Computed values

Q: What does WC give for elpasolite Cs2KScCl6?
A: The cell volume per atom is 31.5 Å^3/atom.

Task: estimate the HSE03 result for CsCl-type RhIn (Pm-3m) (-2% biaxial strain in the (001) plane).
Answer: cell volume per atom 16.4 Å^3/atom
When unstrained RhIn (Pm-3m) is measured, the volume is 16.32 Å³/atom (diffraction).

Task: estimate the hybrid DFT (HSE06) result for Ta2ZnAl (Amm2) (+2% biaxial strain in the (001) plane).
Answer: cell volume per atom 16.7 Å^3/atom

Q: What does PET-MAD-S 1.6 (machine-learned potential) give for cubic Au3SbSe4 (P-43m)?
A: The cell volume per atom is 23.6 Å^3/atom.

Task: estimate the DFT (LDA) result for tetragonal YVSe4 (I41/a).
Answer: cell volume per atom 23.5 Å^3/atom

Q: What does OFR2 give for cubic SrCa3O4 (Pm-3m)?
A: The cell volume per atom is 14.5 Å^3/atom.

Task: estimate the PET-OMat-S (machine-learned potential) result for inverse Heusler Fe2CoSi (F-43m).
Answer: cell volume per atom 11.0 Å^3/atom

Q: What does r2SCAN+SOC give for orthorhombic ZrVW2N2 (Amm2)?
A: The cell volume per atom is 12.7 Å^3/atom.

Q: What does DFT-PBEsol give for rhombohedral LiAgTa2O6 (R3)?
A: The cell volume per atom is 11.4 Å^3/atom.

Q: What does HSE06+D3 give for orthorhombic SiH3Cl (Pmn21)?
A: The cell volume per atom is 16.9 Å^3/atom.

Task: estimate the DFT (r2SCAN) result for monoclinic Si3GeC6 (Cm) (biaxially strained by -0.75% in the (100) plane).
Answer: cell volume per atom 10.0 Å^3/atom

Task: estimate the hybrid DFT (HSE06) result for 6H-ZnS.
Answer: cell volume per atom 20.0 Å^3/atom
In the lab, ZnS (10-layer polytype, P63mc) shows a volume of 19.76 Å³/atom (diffraction).

Task: estimate the hybrid DFT (HSE06) result for trigonal SnSiGe2 (P3m1).
Answer: cell volume per atom 24.9 Å^3/atom

Task: estimate the SCAN+rVV10 result for tetragonal ZnGa2GeN4 (I-42m).
Answer: cell volume per atom 11.3 Å^3/atom

Q: What does DFT (LDA) give for SrCa2O3 (P-3m1) (at 3 GPa)?
A: The cell volume per atom is 13.7 Å^3/atom.

Task: estimate the MACE-MPA-0 (machine-learned potential) result for orthorhombic BaCdAu2Ag (F222).
Answer: cell volume per atom 25.9 Å^3/atom

Q: What does DFT-PBEsol give for monoclinic Sr2Ni2Ru2Si3Ge (C2)?
A: The cell volume per atom is 17.1 Å^3/atom.

Task: estimate the DFT-PBEsol result for NbWAsP (Imm2).
Answer: cell volume per atom 15.7 Å^3/atom

Q: What does DFT (r2SCAN) give for Cu5In (C2/m)?
A: The cell volume per atom is 13.1 Å^3/atom.

Task: estimate the DFT-PBEsol result for orthorhombic Sr4SSe3 (Cmmm).
Answer: cell volume per atom 28.9 Å^3/atom

Q: What does DFT (r2SCAN) give for monoclinic CoPt2 (C2/m)?
A: The cell volume per atom is 14.1 Å^3/atom.

Task: estimate the AM05 result for ScLiGaAl (Pmmm).
Answer: cell volume per atom 16.8 Å^3/atom

Q: What does DFT-PBEsol give for monoclinic NaLiAu2Pb2Te4 (P2) (uniaxial [100] strain of -3%)?
A: The cell volume per atom is 29.1 Å^3/atom.

Q: What does DFT (LDA) give for RbSbO2 (C2/c) (remark: doubtful: it relaxed to a cell whose proportions differ from the given one's by over 8%)?
A: The cell volume per atom is 19.4 Å^3/atom.